| crystal | symmetry | system | functional | mean atomic volume [Å^3/atom] | experimental value |
|---|---|---|---|---|---|
| Fe2Hf3Ni | P4/mmm, No. 123 | - | PET-OMat-S (machine-learned potential) | 15.6 | - |
| CrGe2 | P6222, No. 180 | - | HSE06 | 13.4 | - |
| LiRhSnTi | F-43m, No. 216 | - | r²SCAN | 15.4 | - |
| Cd3S4Zn | P-43m, No. 215 | at 6 GPa | GGA-PBEsol | 21.6 | - |
| B2BaRh3 | P6/mmm, No. 191 | +1% biaxial strain in the (0001) plane | optB88-vdW | 14.5 | - |
| Cs2Cu2Cl2IBr | Amm2 | - | GGA-PBEsol | 30.5 | - |
| ε-Cu3Sn | Pmmn, No. 59 | +1.6% biaxial strain in the (001) plane | r²SCAN | 14.2 | unstrained Cu3Sn (Pmmn): volume 14.05 Å³/atom (diffraction) |
| Mo6Nb4TiZr | C2/m, No. 12 | - | r2SCAN+SOC | 16.8 | - |
| In4GaPSb4 | R3m | - | HSE06 | 32.1 | - |
| MoPt3 | Pmmn, No. 59 | - | r²SCAN | 15.2 | - |
| Cr7Ge | Pm-3, No. 200 | - | PET-OMat-S (machine-learned potential) | 11.8 | - |
| chalcopyrite BeGeN2 | - | - | GGA-PBEsol | 9.2 | - |
| Ba2Cd4GeSi3Sr2 | I4mm, No. 107 | - | GGA-PBEsol | 26.2 | - |
| Br3Cl2In4Tl | C2/m, No. 12 | - | r2SCAN+rVV10 | 33.7 | - |
| MgPb2SSe2 | P3m1 | - | r²SCAN | 25.4 | - |
| HTeTl | P-1, No. 2 | - | LDA | 26.6 | - |
| O4ScTa | C2/c, No. 15 | - | MACE-MPA-0 (machine-learned potential) | 11.4 | - |
| InGa4P3As2 | R3m | - | PET-OMAD-S (machine-learned potential) | 22.2 | - |
| La2PdSi3 | Pmm2, No. 25 | - | r²SCAN | 22.0 | - |
| CoNi2AgAl4 | P4/mmm | - | GGA-PBEsol | 12.6 | - |
| O2Si | C2221, No. 20 | - | LDA | 14.6 | volume 15.08 Å³/atom (diffraction) |
| Ba2SrPbTe4 | P2/m | - | vdW-DF-cx | 38.6 | - |
| GaS6ScZn3 | R3m, No. 160 | - | PBE0 | 20.4 | - |
| LuY4 | I4/m | - | PET-OMAD-S (machine-learned potential) | 30.0 | - |
| AgKSe4TaTl | I222, No. 23 | - | TM | 26.4 | - |
| GeSbZr | P4/nmm, No. 129 | +2% uniaxial strain along [001] | r²SCAN | 21.4 | - |
| Ag3In3Ti2Zn3Zr | Cmm2, No. 35 | - | GGA-PBEsol | 17.4 | - |
| Cd3SSeTe | Cm, No. 8 | - | mBEEF | 30.0 | - |
| SrZn3O4 | Pm-3m | - | AM05 | 11.9 | - |
| Al4Co3Pt | R3, No. 146 | - | PET-OMat-S (machine-learned potential) | 12.9 | - |
| AcCs2LaSSe3 | Pm, No. 6 | - | HSE06 | 36.7 | - |
| P2SSe5Zn2 | P1, No. 1 | - | r2SCAN+D3(BJ) | 22.2 | - |